Calculated properties

[CHGNet 0.3.0 (machine-learned potential)] Mg2LaHgP3 (P63/mmc) (remark: without LO-TO splitting): highest zone-center phonon frequency = 305 cm-1
[rVV10] RhAlBr6 (C2) (remark: without LO-TO splitting): highest zone-center phonon frequency = 286 cm-1
[PET-OMAD-S (machine-learned potential)] In2Al2NP3 (Pmm2), +3% uniaxial strain along [010], other dimensions held (remark: without LO-TO splitting): highest zone-center phonon frequency = 596 cm-1
[hybrid DFT (HSE06)] EuAl2GaSi (I4mm) (remark: without LO-TO splitting): highest zone-center phonon frequency = 338 cm-1
[DFT (LDA)] RuO2 (P42/mnm) (remark: without LO-TO splitting): highest zone-center phonon frequency = 740 cm-1; vs expt.: highest zone-centre phonon 715 cm⁻¹ (rutile, B2g, highest of Raman-active modes only, Raman scattering)
[SevenNet-l3i5 (machine-learned potential)] Mg2Sc2Zr (I4/mmm) (remark: doubtful: it relaxed to a cell whose proportions differ from the given one's by over 8%; without LO-TO splitting): highest zone-center phonon frequency = 204 cm-1
[DFT (PBEsol)] Ge9C (R3m), -0.8% uniaxial strain along [0001] (remark: without LO-TO splitting): highest zone-center phonon frequency = 626 cm-1
[HISS] Co2CuAl (I4/mmm) (remark: doubtful: the cell isn't fully relaxed; without LO-TO splitting): highest zone-center phonon frequency = 358 cm-1
[PET-OMat-S (machine-learned potential)] ZnO (P3m1), -1.2% biaxial strain in the (0001) plane (remark: without LO-TO splitting): highest zone-center phonon frequency = 531 cm-1; vs expt.: ZnO (P63mc): highest zone-centre phonon 552 cm⁻¹ (the silent B1 mode, at 10 K, by inelastic neutron scattering, on a single crystal)
[optB88-vdW] HfPtPdCu (I-4m2), +2.4% biaxial strain in the (001) plane (remark: without LO-TO splitting): highest zone-center phonon frequency = 171 cm-1
[Stillinger-Weber (force field)] ordered Hg0.5Cd0.5S0.5Se0.5 (P63mc) (remark: without LO-TO splitting): highest zone-center phonon frequency = 344 cm-1
[DFT (r2SCAN)] Ba2Ag (I4/mcm) (remark: without LO-TO splitting): highest zone-center phonon frequency = 83 cm-1
[hybrid DFT (HSE06)] ZrRhAl5 (P4/mmm) (remark: without LO-TO splitting): highest zone-center phonon frequency = 357 cm-1
[PET-OMAD-S (machine-learned potential)] LaAlSi (I41md) (remark: without LO-TO splitting): highest zone-center phonon frequency = 412 cm-1; vs expt.: highest zone-centre phonon 422 cm⁻¹ (body-centered tetragonal, LaPtGe-type, single crystal, 300 K, polarized Raman spectroscopy)
[DFT (r2SCAN)] ordered Ge0.75Si0.25 (R3m) (remark: without LO-TO splitting): highest zone-center phonon frequency = 400 cm-1
[hybrid DFT (HSE06)] ZrPtAg (I4mm), on the lattice of TiPtAg (remark: without LO-TO splitting): highest zone-center phonon frequency = 240 cm-1
[hybrid DFT (HSE06)] WC-type ZrS (remark: without LO-TO splitting): highest zone-center phonon frequency = 334 cm-1
[PET-OMat-S+D3(BJ) (machine-learned potential)] SiF4 (I-43m) (remark: without LO-TO splitting): highest zone-center phonon frequency = 938 cm-1
[DFT (PBEsol)] GaAl5N4P2 (P3m1), at 4.5 GPa (remark: without LO-TO splitting): highest zone-center phonon frequency = 730 cm-1
[DFT (PBEsol)] LaHfC (Pmmn) (remark: without LO-TO splitting): highest zone-center phonon frequency = 547 cm-1
[DFT (r2SCAN)] Ti3Zn (I4/mmm) (remark: without LO-TO splitting): highest zone-center phonon frequency = 278 cm-1
[DFT (r2SCAN)] Ti2VMoN2 (Imm2), -3% uniaxial strain along [001] (remark: without LO-TO splitting): highest zone-center phonon frequency = 666 cm-1
[DFT (PBEsol)] ZrIrCu (Cmcm), at 10 GPa (remark: without LO-TO splitting): highest zone-center phonon frequency = 261 cm-1
[DFT (PBEsol)] MgHfPtZn (F-43m), +0.75% biaxial strain in the (001) plane (remark: without LO-TO splitting): highest zone-center phonon frequency = 275 cm-1
[CHGNet 0.3.0 (machine-learned potential)] B2 RuAl, -4.5% uniaxial strain along [111], other dimensions held (remark: without LO-TO splitting): highest zone-center phonon frequency = 240 cm-1
[hybrid DFT (HSE06)] orthorhombic WP (remark: without LO-TO splitting): highest zone-center phonon frequency = 439 cm-1
[PET-OMat-S (machine-learned potential)] Ag3Au3O4 (R-3m) (remark: without LO-TO splitting): highest zone-center phonon frequency = 592 cm-1
[PET-OMAD-S (machine-learned potential)] MoAs2 (C2/m) (remark: without LO-TO splitting): highest zone-center phonon frequency = 295 cm-1
[PET-OMat-S (machine-learned potential)] ordered Mg0.25Zn0.75S0.25Se0.75 (Cm) (remark: without LO-TO splitting): highest zone-center phonon frequency = 323 cm-1
[DFT (PBEsol)] ordered In0.5Ga0.5P0.25As0.75 (P3m1), +1.2% uniaxial strain along [0001] (remark: without LO-TO splitting): highest zone-center phonon frequency = 315 cm-1
[DFT (PBEsol)] InAlO2 (Pna21) (remark: without LO-TO splitting): highest zone-center phonon frequency = 911 cm-1
[hybrid DFT (HSE06)] CaYIrRh3 (R3m), +3.6% shear strain between [0001] and [1-100] (remark: without LO-TO splitting): highest zone-center phonon frequency = 255 cm-1